Computed values

| Formula | Space group | Case | lab value | Theory | Remark | Volume [Å³ per atom] |
|---|---|---|---|---|---|---|
| In2GaAlAs4 | R3m | - | - | HSE06 hybrid DFT | - | 25.6 |
| orthorhombic intermetallic Hg₇Cu | Fmmm, No. 69 | - | - | r²SCAN+D3(BJ)-ATM | - | 22.4 |
| Mg2CdHgZnS5 | Cm | - | - | DFT (PBEsol) | - | 22.7 |
| orthorhombic zirconium palladium bismuth arsenide Zr₃Pd₄Bi₃As | I222, No. 23 | - | - | HSE06 hybrid DFT | - | 23.0 |
| monoclinic zirconium molybdenum sulfide ZrMoS₄ | Pm, No. 6 | (001) plane strained biaxially by +1.5% | - | GFN1-xTB (tight binding) | doubtful: it relaxed to a cell whose proportions differ from the given one's by over 8% | 19.8 |
| Ta2GaC MAX phase | P63/mmc | -2.4% biaxial strain in the (0001) plane | - | SevenNet-l3i5 (machine-learned potential) | - | 14.1 |
| zinc-blende ZnS | F-43m | +0.5% biaxial strain in the (111) plane | unstrained ZnS (F-43m): volume = 19.78 Å³/atom (diffraction) | PBEsol+D3 | - | 18.8 |
| B2AsP | Cm | - | - | DFT (PBEsol) | - | 12.5 |
| Al3In2As5 | Imm2 | - | - | PBE0 | - | 24.9 |
| tetragonal SrC₂ | - | (001) plane strained biaxially by -1.5% | unstrained SrC2 (I4/mmm): volume = 19.09 Å³/atom (diffraction) | HSE06 hybrid DFT | - | 18.6 |
| monoclinic Sn₂Si₃Ge₃ | Cm, No. 8 | - | - | GFN1-xTB (tight binding) | - | 25.1 |
| tetragonal lithium sodium aluminum sulfide LiNaAl₂S₄ | I4̄, No. 82 | - | - | HSE06 hybrid DFT | - | 21.4 |
| Y2Mn2CoCuGe4 | C222 | - | - | DFT (PBEsol) | - | 16.2 |
| IrRh2Al3 | Cmmm | - | - | optB86b-vdW | - | 13.4 |
| TiAlO3 | R-3 | - | - | r2SCAN meta-GGA | - | 9.5 |
| HfTa2N | P4/nmm | - | - | DFT (PBEsol) | - | 14.8 |